Task: estimate the PBE0@PBE result for β-NaS in P63/mmc (+3% biaxial strain in the (0001) plane).
Answer: computed lowest direct band-gap energy E_dir 3.200 eV

Q: What does r2SCAN give for Ba2Sr2SbBr5 in Immm, #71?
A: The avg. distance from Ba to its 6 NNs is 3.348 Å.

Task: estimate the SOGGA11 result for FeSi-type ruthenium monosilicide in P213, #198 (ε_[110] = +1%, uniaxial).
Answer: atomic volume 13.6 Å³ per atom

Task: estimate the PBEsol result for FrPtCl6 in R-3m, #166.
Answer: mass density 4.445 g/cm^3, mean distance to the closest neighbouring atom 2.489 Å, length of lattice vector a 6.793 Å, unit-cell parameter c 17.69 Å and nearest-neighbor distance averaged over Cl atoms 2.307 Å

Q: What does r2SCAN+SOC give for HfScCo in Ima2, #46?
A: The density of states within about 0.4 eV of the Fermi energy is 1.012 states/eV per atom.

Q: What does PBEsol+DMFT give for PtNiCuAl3 in P4mm?
A: The largest long-lived d-shell local moment in the paramagnetic state is 0.026 Bohr magnetons, the maximum equal-time d-shell moment is 0.920 Bohr magnetons and the mass enhancement m*/m is 1.046.

Q: What does PBEsol give for Ba2Sr2Ag in P4/mmm, #123?
A: The c33 is 30.71 GPa, the c44 is 7.00 GPa, the directionally averaged bare plasma frequency is 2.368 eV, the intraband plasma frequency ωp (E ∥ ab) is 2.370 eV, the Drude ħω_p (c-axis component) is 2.366 eV and the (ρλ)_avg over directions is 31.10 10⁻¹⁶ Ω m².

Q: What does r2SCAN give for Al2B3N5 in R3m, #160 (under biaxial strain of -2.25% in the (0001) plane)?
A: The atomic volume is 7.4 Å³ per atom.

Q: What does r2SCAN+rVV10 give for Ni4AlGe3 in Im-3m, #229?
A: The E_form is -0.16 eV/atom.

Task: estimate the HSE06 result for HfSn3O8 in P-4m2, #115 (ε_[001] = -1.5%, uniaxial).
Answer: computed electronic band gap 4.02 eV

Q: What does HSE06 give for Rb2CsTeH in P4/mmm?
A: The atomic volume is 37.9 Å³ per atom.

Task: estimate the PBEsol result for TiNbO4 in I-4m2, #119 (remark: doubtful: it relaxed to a cell whose proportions differ from the given one's by over 8%).
Answer: atomic volume 12.1 Å³ per atom

Q: What does PET-OMat-S (machine-learned potential) give for ordered Cs0.25K0.25Rb0.5LiTe in I4mm, #107 (under biaxial strain of +0.75% in the (001) plane)?
A: The atomic volume is 33.5 Å³ per atom.

Task: estimate the r2SCAN result for Ag2CdSnS4 in Pm.
Answer: atomic volume 24.8 Å³ per atom

Task: estimate the HSE06 result for LaTiTaO6 in P-31c (+1% biaxial strain in the (0001) plane, other dimensions held).
Answer: computed electronic band gap 5.21 eV

Task: estimate the PET-OMAD-S (machine-learned potential) result for Ga2SSe2 in Imm2, #44 (remark: without LO-TO splitting).
Answer: highest-frequency Γ mode without LO–TO splitting 374 cm-1

Task: estimate the r2SCAN-L result for FePtNi2N in P4/mmm, #123 (remark: not the ground state).
Answer: magnetization M 0.01 Bohr magnetons per atom

Task: estimate the mBJ result for CaHg2Zn2S5 in R3m.
Answer: harmonic average of the effective mass of holes over crystal directions 0.660 m0

Task: estimate the PBEsol result for AgCu2GaS4 in I-42m.
Answer: E_form -0.36 eV/atom

Q: What does HSE06 give for BaAgGa3 in I4mm, #107 (biaxially strained by +2.4% in the (001) plane, cell otherwise fixed)?
A: The computed electronic band gap is 0.00 eV.

Q: What does PET-OMat-S+D3(BJ) (machine-learned potential) give for SbGaSSe2 in R3m?
A: The c44 is 8.25 GPa and the Poisson's ratio (Hill) is 0.310.

Task: estimate the PET-OMat-S (machine-learned potential) result for La2Rh3Al in R-3m, #166.
Answer: Voigt–Reuss–Hill shear modulus 40.82 GPa, Young's modulus (Voigt–Reuss–Hill average) 108.8 GPa, c11 175.4 GPa, c12 57.84 GPa, c13 71.17 GPa and c33 236.3 GPa

Task: estimate the MACE-MPA-0 (machine-learned potential) result for BeInAlS4 in I-4.
Answer: compression modulus 52 GPa

Task: estimate the r2SCAN+D3(BJ) result for ZrSn3S6Te2 in P3m1, #156.
Answer: mass density 4.946 g/cm^3, mean distance to the closest neighbouring atom 2.636 Å, length of lattice vector a 3.749 Å, unit-cell parameter c 24.68 Å and mean distance between the zirconium site and the 3 closest atoms 2.534 Å

Q: What does HSE06 give for RbBiIn2I6 in R3 (remark: without LO-TO splitting)?
A: The highest-frequency Γ mode without LO–TO splitting is 108 cm-1.

Task: estimate the r2SCAN result for Ga3PAs2 in I-4m2, #119 (under biaxial strain of +2.4% in the (001) plane).
Answer: lattice strain perpendicular to the (001) planes -2.116 %

Task: estimate the HSE06 result for MgMoO4 (magnesium molybdate) in P21/c, #14.
Answer: mass density 1.925 g/cm^3, mean distance to the closest neighbouring atom 1.779 Å, length of lattice vector a 6.034 Å, lattice constant b 10.28 Å, unit-cell parameter c 11.88 Å and interaxial angle β in the conventional cell 120.4 °

Q: What does MACE-MPA-0+D3(BJ) (machine-learned potential) give for ilmenite-type MgGeO3 in R-3 (+3% biaxial strain in the (10-10) plane)?
A: The atomic volume is 10.3 Å³ per atom.
In the lab, unstrained MgGeO3 (R-3) shows a volume of 9.67 Å³/atom (diffraction).

Task: estimate the HSE06+BSE result for RbYS2 in P63/mmc, #194.
Answer: EB of the lowest-lying direct exciton 0.589 eV, spectral position of the lowest-energy bright exciton 3.525 eV and n at 589 nm including e–h interaction 2.384

Q: What does PET-OMat-S (machine-learned potential) give for Ca2Zn3Se3TeS in Cm, #8?
A: The Voigt–Reuss–Hill shear modulus is 12.92 GPa, the Young's modulus (Voigt–Reuss–Hill average) is 34.71 GPa, the Poisson's ratio (Hill) is 0.344, the polycrystalline longitudinal sound velocity is 3.577 km/s, the vt (polycrystal) is 1.746 km/s and the Debye temperature ΘD from the average sound velocity is 196.2 K.

Q: What does PBEsol give for IrN2 (iridium pernitride) in P21/c, #14 (under biaxial strain of -1.2% in the (010) plane) (remark: without LO-TO splitting)?
A: The highest-frequency Γ mode without LO–TO splitting is 919 cm-1.

Task: estimate the WC result for ordered CdS0.2Se0.6Te0.2 in R3m, #160 (8 GPa).
Answer: atomic volume 25.7 Å³ per atom